Simulation summary

PBEsol run on a (101) superlattice of rutile TiO2 and GeO2, 2 and 1 cation planes in turn, stress-free, space group P21/c, the ideal rutile cell's axes (remark: not checked against measurements) finished: lattice parameter along the a axis = 4.535 angstrom, b = 4.526 angstrom, lattice parameter c = 2.942 angstrom, cell volume per formula unit = 30.19 Å3, maximum lattice angle deviation from 90° = 0.1 degrees
r2SCAN run on orthorhombic Sr-Zn compound SrZn2 (space group Imma), b > c > a finished: unit-cell edge length a = 4.750 angstrom, b = 7.728 angstrom, lattice parameter c = 7.641 angstrom [experiment: a = 4.779, b = 7.795, c = 7.82 Å (diffraction, on the paper's own axes)]
r2SCAN+rVV10 run on 180° DW on (10-10) in wurtzite-type Al0.667Zn0.167Hf0.167N, zigzag inversion domain wall IDB*, one random distribution of the alloying elements, 216 sites in the model finished: a-axis lattice parameter (single domain) = 3.221 angstrom, cell length c (monodomain) = 5.020 angstrom
r2SCAN+rVV10 run on polar orthorhombic (Pca21) Hf0.5Zr0.5O2 with Ba on 3.12% of the cation sites and compensating vacancies on 1.56% of the O sites, (111) film at -1% biaxial strain, one quasi-random Zr16Hf15BaO63 cell (remark: not checked against measurements) finished: cell parameter a = 5.247 angstrom, lattice parameter b = 5.025 angstrom, lattice constant c = 5.069 angstrom